DFT results

We ran Boltzmann equation in PBEsol on AgZn2InSe4 (I-42m) (temperature: 300) and found that its mean lattice thermal conductivity at 300 K by the Boltzmann equation in PBEsol is 3.01 W/(m K), its lattice thermal conductivity in its worst direction at 300 K by the Boltzmann equation in PBEsol is 2.92 W/(m K), its ratio of the best direction's lattice thermal conductivity to the worst's at 300 K by the Boltzmann equation in PBEsol is 1.05, its mean width of the phonons, as a share of their frequency, at 300 K by the Boltzmann equation in PBEsol is 2.61 % and its share of the lattice thermal conductivity that is tunnelling between modes at 300 K by the Boltzmann equation in PBEsol is 3.64 %.

We ran Boltzmann equation in PBEsol on inverse trirutile Cr$_{2}$WO$_{6}$ (P4$_{2}$/mnm) (temperature: 300) (remark: without scattering by spins) and found that its mean lattice thermal conductivity at 300 K by the Boltzmann equation in PBEsol is 20.12 W/(m K), its lattice thermal conductivity in its worst direction at 300 K by the Boltzmann equation in PBEsol is 19.15 W/(m K) and its ratio of the best direction's lattice thermal conductivity to the worst's at 300 K by the Boltzmann equation in PBEsol is 1.08.

We ran Boltzmann equation in PBEsol on CaMgSiO$_{4}$ olivine (temperature: 300) and found that its mean lattice thermal conductivity at 300 K by the Boltzmann equation in PBEsol is 6.52 W/(m K), its lattice thermal conductivity in its worst direction at 300 K by the Boltzmann equation in PBEsol is 4.78 W/(m K), its ratio of the best direction's lattice thermal conductivity to the worst's at 300 K by the Boltzmann equation in PBEsol is 1.56, its mean width of the phonons, as a share of their frequency, at 300 K by the Boltzmann equation in PBEsol is 1.63 % and its share of the lattice thermal conductivity that is tunnelling between modes at 300 K by the Boltzmann equation in PBEsol is 6.70 %. Measurements on CaMgSiO4 (Pnma) find a thermal conductivity of 3.18 W/(m K) (monticellite, 298 K).

When CaGa4O7 (C2/c) (temperature: 300) is calculated with Boltzmann equation in PBEsol, the mean lattice thermal conductivity at 300 K by the Boltzmann equation in PBEsol is 5.72 W/(m K), the lattice thermal conductivity in its worst direction at 300 K by the Boltzmann equation in PBEsol is 4.66 W/(m K), the ratio of the best direction's lattice thermal conductivity to the worst's at 300 K by the Boltzmann equation in PBEsol is 1.65, the mean width of the phonons, as a share of their frequency, at 300 K by the Boltzmann equation in PBEsol is 1.57 % and the share of the lattice thermal conductivity that is tunnelling between modes at 300 K by the Boltzmann equation in PBEsol is 9.01 %.

We ran Boltzmann equation in PBEsol on CoGa2O4 (Fd-3m) (temperature: 300) (remark: without scattering by spins) and found that its mean lattice thermal conductivity at 300 K by the Boltzmann equation in PBEsol is 20.90 W/(m K), its lattice thermal conductivity in its worst direction at 300 K by the Boltzmann equation in PBEsol is 20.90 W/(m K) and its ratio of the best direction's lattice thermal conductivity to the worst's at 300 K by the Boltzmann equation in PBEsol is 1.00. Experiment gives it a thermal conductivity of 13.4 W/(m K) (spinel, single crystal, 298 K).

We ran Boltzmann equation in PBEsol on chalcopyrite CuGaTe$_{2}$ (temperature: 300) and found that its mean lattice thermal conductivity at 300 K by the Boltzmann equation in PBEsol is 12.87 W/(m K), its lattice thermal conductivity in its worst direction at 300 K by the Boltzmann equation in PBEsol is 12.84 W/(m K), its ratio of the best direction's lattice thermal conductivity to the worst's at 300 K by the Boltzmann equation in PBEsol is 1.00, its mean width of the phonons, as a share of their frequency, at 300 K by the Boltzmann equation in PBEsol is 1.03 % and its share of the lattice thermal conductivity that is tunnelling between modes at 300 K by the Boltzmann equation in PBEsol is 1.41 %. As measured, it has a thermal conductivity of 5.5 W/(m K) (polycrystal, 97% dense, 300 K, absolute steady-state method).

We ran Boltzmann equation in PBEsol on Th3N4 (R-3m) (temperature: 300) and found that its mean lattice thermal conductivity at 300 K by the Boltzmann equation in PBEsol is 6.21 W/(m K), its lattice thermal conductivity in its worst direction at 300 K by the Boltzmann equation in PBEsol is 4.94 W/(m K), its ratio of the best direction's lattice thermal conductivity to the worst's at 300 K by the Boltzmann equation in PBEsol is 1.38, its mean width of the phonons, as a share of their frequency, at 300 K by the Boltzmann equation in PBEsol is 3.00 % and its share of the lattice thermal conductivity that is tunnelling between modes at 300 K by the Boltzmann equation in PBEsol is 8.00 %.

We ran Boltzmann equation in PBEsol on Cu$_{2}$GaAlO$_{4}$ (P-3m1) (temperature: 300) and found that its mean lattice thermal conductivity at 300 K by the Boltzmann equation in PBEsol is 36.53 W/(m K), its lattice thermal conductivity in its worst direction at 300 K by the Boltzmann equation in PBEsol is 30.36 W/(m K), its ratio of the best direction's lattice thermal conductivity to the worst's at 300 K by the Boltzmann equation in PBEsol is 1.61, its mean width of the phonons, as a share of their frequency, at 300 K by the Boltzmann equation in PBEsol is 1.90 % and its share of the lattice thermal conductivity that is tunnelling between modes at 300 K by the Boltzmann equation in PBEsol is 1.00 %.

When Sn$_{7}$GeO$_{16}$ (Immm) (temperature: 300) is calculated with Boltzmann equation in PBEsol, the mean lattice thermal conductivity at 300 K by the Boltzmann equation in PBEsol is 22.13 W/(m K), the lattice thermal conductivity in its worst direction at 300 K by the Boltzmann equation in PBEsol is 20.16 W/(m K), the ratio of the best direction's lattice thermal conductivity to the worst's at 300 K by the Boltzmann equation in PBEsol is 1.23 and the mean width of the phonons, as a share of their frequency, at 300 K by the Boltzmann equation in PBEsol is 0.97 %.

When Na$_{3}$InO$_{3}$ (P-1) (temperature: 300) is calculated with Boltzmann equation in PBEsol, the mean lattice thermal conductivity at 300 K by the Boltzmann equation in PBEsol is 2.29 W/(m K), the lattice thermal conductivity in its worst direction at 300 K by the Boltzmann equation in PBEsol is 1.90 W/(m K), the ratio of the best direction's lattice thermal conductivity to the worst's at 300 K by the Boltzmann equation in PBEsol is 1.54, the mean width of the phonons, as a share of their frequency, at 300 K by the Boltzmann equation in PBEsol is 4.60 % and the share of the lattice thermal conductivity that is tunnelling between modes at 300 K by the Boltzmann equation in PBEsol is 16.86 %.

When YAgTe$_{2}$ (P-42$_{1}$m) (temperature: 300) is calculated with Boltzmann equation in PBEsol, the mean lattice thermal conductivity at 300 K by the Boltzmann equation in PBEsol is 1.24 W/(m K), the lattice thermal conductivity in its worst direction at 300 K by the Boltzmann equation in PBEsol is 1.23 W/(m K), the ratio of the best direction's lattice thermal conductivity to the worst's at 300 K by the Boltzmann equation in PBEsol is 1.01, the mean width of the phonons, as a share of their frequency, at 300 K by the Boltzmann equation in PBEsol is 3.53 % and the share of the lattice thermal conductivity that is tunnelling between modes at 300 K by the Boltzmann equation in PBEsol is 10.66 %.

When gamma-Sr$_{2}$GeSe$_{4}$ (temperature: 300) is calculated with Boltzmann equation in PBEsol, the mean lattice thermal conductivity at 300 K by the Boltzmann equation in PBEsol is 0.531 W/(m K), the lattice thermal conductivity in its worst direction at 300 K by the Boltzmann equation in PBEsol is 0.49 W/(m K), the ratio of the best direction's lattice thermal conductivity to the worst's at 300 K by the Boltzmann equation in PBEsol is 1.21, the mean width of the phonons, as a share of their frequency, at 300 K by the Boltzmann equation in PBEsol is 4.42 % and the share of the lattice thermal conductivity that is tunnelling between modes at 300 K by the Boltzmann equation in PBEsol is 33.09 %.

We ran Boltzmann equation in PBEsol on AgScSe$_{2}$ (P-3m1) (temperature: 300) and found that its mean lattice thermal conductivity at 300 K by the Boltzmann equation in PBEsol is 1.18 W/(m K), its lattice thermal conductivity in its worst direction at 300 K by the Boltzmann equation in PBEsol is 0.88 W/(m K), its ratio of the best direction's lattice thermal conductivity to the worst's at 300 K by the Boltzmann equation in PBEsol is 1.52, its mean width of the phonons, as a share of their frequency, at 300 K by the Boltzmann equation in PBEsol is 7.06 % and its share of the lattice thermal conductivity that is tunnelling between modes at 300 K by the Boltzmann equation in PBEsol is 15.75 %.

When In$_{7}$Te$_{10}$ (R32) (temperature: 300, grain: 50) is calculated with Boltzmann equation in PBEsol, the mean lattice thermal conductivity at 300 K by the Boltzmann equation in PBEsol is 0.29 W/(m K), the lattice thermal conductivity in its worst direction at 300 K by the Boltzmann equation in PBEsol is 0.25 W/(m K), the ratio of the best direction's lattice thermal conductivity to the worst's at 300 K by the Boltzmann equation in PBEsol is 1.50, the mean width of the phonons, as a share of their frequency, at 300 K by the Boltzmann equation in PBEsol is 4.30 %, the share of the lattice thermal conductivity that is tunnelling between modes at 300 K by the Boltzmann equation in PBEsol is 34.00 % and the mean lattice thermal conductivity in grains of 50 nm at 300 K by the Boltzmann equation in PBEsol is 0.21 W/(m K).

When Ba2ZnSe3 (Pnma) (temperature: 300) is calculated with Boltzmann equation in PBEsol, the mean lattice thermal conductivity at 300 K by the Boltzmann equation in PBEsol is 1.32 W/(m K), the lattice thermal conductivity in its worst direction at 300 K by the Boltzmann equation in PBEsol is 1.01 W/(m K), the ratio of the best direction's lattice thermal conductivity to the worst's at 300 K by the Boltzmann equation in PBEsol is 1.87, the mean width of the phonons, as a share of their frequency, at 300 K by the Boltzmann equation in PBEsol is 2.00 % and the share of the lattice thermal conductivity that is tunnelling between modes at 300 K by the Boltzmann equation in PBEsol is 12.00 %.

We ran Boltzmann equation in PBEsol on ZnInGaO$_{4}$ (R3m) (temperature: 300) and found that its mean lattice thermal conductivity at 300 K by the Boltzmann equation in PBEsol is 21.03 W/(m K), its lattice thermal conductivity in its worst direction at 300 K by the Boltzmann equation in PBEsol is 16.41 W/(m K), its ratio of the best direction's lattice thermal conductivity to the worst's at 300 K by the Boltzmann equation in PBEsol is 1.42, its mean width of the phonons, as a share of their frequency, at 300 K by the Boltzmann equation in PBEsol is 1.50 % and its share of the lattice thermal conductivity that is tunnelling between modes at 300 K by the Boltzmann equation in PBEsol is 1.00 %.